Experiment gives GaSb (F-43m) a highest zone-centre phonon of 226 cm⁻¹ (by Raman scattering, on a bulk sample). RPBE gives gallium antimonide (space group I4̄m2) (-2.25% uniaxial deformation along [110], cell otherwise fixed) (remark: without LO-TO splitting) a highest phonon wavenumber at q = 0 (without LO–TO splitting) of 133 1/cm.
DFT (PBE) gives PtVTe₄ (space group P2/m) (under biaxial strain of -2% in the (001) plane) a net magnetic moment μ of 0.28 μB/atom.
optB88-vdW gives ZrPbO₂Se (space group P4/mmm) (at 5 GPa) a hole conductivity effective mass (directional harmonic mean) of 0.164 m_e.
DFT (LDA) gives GeSi5N8 (space group Pm) (remark: doubtful: it includes the strain energy of another functional's geometry) an E_f of -1.29 eV/atom.
MACE-MPA-0 (machine-learned potential) gives GaCo₄Mn₂Si (space group R3̄m) an E_f of -0.36 eV/atom.
hybrid DFT (HSE06) gives ScSi2TaO8 (space group I-4m2) a calculated band-gap energy of 5.20 eV.
DFT (PBEsol) predicts that VNb₂TaO₁₀ (space group Amm2) (+2% biaxial (100) strain at constant perpendicular cell length) has a calculated band-gap energy of 1.65 eV.
PBE+U predicts that Ru₂GdLuC₄ (space group Pmma) has a mean atomic volume of 13.6 Å^3/atom.
DFT (LDA) predicts that YGe₂SbTe₅ (space group P3m1) (ε_[0001] = +0.8%, uniaxial) has a mean atomic volume of 28.3 Å^3/atom.
When BaTiO3 (P4mm) is measured, the band gap is 3.2 eV (tetragonal). GLLB-SC gives tetragonal BaTiO3 (space group P4mm) a calculated band-gap energy of 3.74 eV.
DFT (LDA) predicts that Co2PI (space group R-3m) has a calculated band-gap energy of 0.00 eV.
DFT (PBE) gives Nd2VCrO6 (space group P4/mmm) a net magnetic moment μ of 1.01 μB/atom.